First-principles data

formula  symmetry  case  method  remark  result  experimental value
orthorhombic NiGe  Pnma  +1.6% biaxial strain in the (001) plane  PBE  -  a-axis lattice constant 5.493 Å; unit cell dimension b 3.532 Å; lattice constant c 5.728 Å; ρ$_{calc}$ 7.848 g/cc; average nearest-neighbor distance 2.363 Å; smallest first-neighbour distance of nickel 2.363 Å  NiGe (Pnma): a = 5.381, b = 3.428, c = 5.811 Å (diffraction, on the paper's own axes)
orthorhombic WGeSi$_2$O$_8$  No. 47  -  PET-OMat-S (machine-learned potential)  without LO-TO splitting  highest Γ-point phonon frequency 910 cm⁻¹  -
cubic Ca$_2$SbPO$_6$  No. 225  -  r2SCAN  -  V/N 11.8 Å³/atom  -
Ba2SrTi3O9  Pm  -1.2% biaxial strain in the (001) plane  r2SCAN+rVV10  -  reciprocal of the direction-averaged inverse hole effective mass 1.235 m_0  -
AlB2-type NbB2  P6/mmm  -  PET-OMAD-S (machine-learned potential)  -  V/N 9.1 Å³/atom  -
body-centered cubic Au  -  -  PBE  -  V/N 18.3 Å³/atom  Au (Fm-3m): volume 16.88 Å³/atom (293 K, diffraction)
cubic CaSnO$_3$  -  -  PBE0@PBE  -  calculated band gap 4.25 eV  CaSnO3 (orthorhombic perovskite): band gap 4.4 eV
monoclinic SnReS$_4$  No. 10  pressurized to 2 GPa  rev-vdW-DF2  -  V/N 19.2 Å³/atom  -
orthorhombic CaPbTi$_2$O$_6$  No. 25  -  r2SCAN  doubtful  reciprocal of the direction-averaged inverse hole effective mass 1.385 m_0  -
orthorhombic Mn  No. 69  -  vdW-DF2  -  net magnetization 0.00 μB per atom  -
Ti2Ta2Ru5Ni  P4mm  -  PBEsol  -  net magnetization 0.06 μB per atom  -
trigonal Ge$_2$SbGaS$_5$  No. 156  -  LAK  doubtful: the gap is so narrow that the bands may be inverted  reciprocal of the direction-averaged inverse hole effective mass 0.296 m_0  -
MgZnSi2O6  Cm  -  r2SCAN  -  ρ$_{calc}$ 4.134 g/cc; average nearest-neighbor distance 1.730 Å; a-axis lattice constant 11.59 Å; unit cell dimension b 2.806 Å; lattice constant c 6.354 Å; β (conventional cell) 109.9 deg  -
GaAlB2N4  P3m1  -  PBEsol  -  conduction-band effective mass 0.71 m_0  -
triclinic CdHgZn$_2$S$_4$  No. 1  Cm ordering, 54% unlike pairs  PBEsol  -  calculated band gap 0.85 eV  -
tetragonal TaNbN  No. 129  +1% equibiaxial strain in (110)  PBEsol  -  strain along the (110) plane normal -0.722 %  -
rhombohedral Al$_3$GaSe$_6$  No. 146  -  PBE  -  C$_{13}$ 39.03 GPa; C$_{33}$ 128.8 GPa; C$_{44}$ 25.79 GPa; Poisson's ratio (Voigt–Reuss–Hill average) 0.303; polycrystalline longitudinal elastic wave velocity v$_l$ 4.852 km/s; polycrystalline shear wave velocity 2.581 km/s  -
zinc-blende AlP  F-43m  -2% biaxial strain in the (001) plane  PBE+D3  -  average high-frequency dielectric constant 8.114; directionally averaged long-wavelength refractive index 2.849; extraordinary minus ordinary refractive index 0.038  unstrained AlP (F-43m): electronic permittivity 7.54; unstrained AlP (zincblende, F-43m): refractive index 3 (at 500 nm)
monoclinic YTaO$_4$  No. 4  biaxially strained by +2% in the (001) plane, cell otherwise fixed  HSE06@PBE  -  calculated band gap 4.99 eV  unstrained YTaO4 (phase not stated): optical gap 5.1 eV (absorbance spectrum)
monoclinic Cd$_5$Hg$_3$Te$_8$  No. 6  Pm ordering, 46% unlike pairs  vdW-DF-cx  doubtful: it includes the strain energy of another functional's geometry  E − E(Pm order, 33% unlike pairs) 0.635 meV atom⁻¹  -
Ga2Al3As5  R3m  -  PBE  -  conduction-band effective mass 0.06 m_0  -
hexagonal VPtSi  No. 189  -  PBE  not the ground state  D(E) averaged from about 0.2 eV below to about 0.2 eV above E$_F$ 0.552 states/eV per atom; DOS spin polarization near E$_F$ 8.91 %; largest atomic spin magnetic moment 1.024 μ_B  -
orthorhombic CsCu$_2$Br$_3$  No. 63  pressurized to 2 GPa  PBEsol  without LO-TO splitting  highest Γ-point phonon frequency 210 cm⁻¹  -
trigonal MnNbSb$_2$  No. 164  -  PBEsol  -  calculated band gap 0.00 eV  -
W7Co  C2/m  -  EAM (force field)  not the ground state  V/N 15.6 Å³/atom  -
orthorhombic Fe$_2$PtNi$_5$  No. 47  -1.2% equibiaxial strain in (100)  PBEsol  -  D(E) averaged from about 0.2 eV below to about 0.2 eV above E$_F$ 0.810 states/eV per atom; DOS spin polarization near E$_F$ -58.53 %; largest atomic spin magnetic moment 2.887 μ_B; strain energy 3.329 meV atom⁻¹; avg. in-plane stress (+ = tension) -3.839 GPa  -
tetragonal ZrGeTe  No. 129  -  PBE  -  softest optical mode frequency at q = 0 (negative if unstable) 74.49 cm⁻¹  -
rhombohedral HfZr$_3$O$_8$  No. 166  -  PBE  -  calculated band gap 3.36 eV  -
orthorhombic Y$_3$NiO$_6$  No. 36  -  r2SCAN  -  largest atomic spin magnetic moment 1.890 μ_B  -
sinoite (Si$_2$N$_2$O)  -  -1% [001] uniaxial strain  GW (G0W0 from PBE)  -  calculated direct band gap 7.160 eV  -
Hf$_2$SnS$_3$Se$_3$  -  2D sheet, biaxially strained in plane by +3%  HSE06@PBE  -  ionization potential 6.71 eV  -
trigonal ScInAl$_2$O$_6$  No. 164  pressurized to 3 GPa  GW (G0W0 from PBE)  -  calculated direct band gap 5.078 eV  -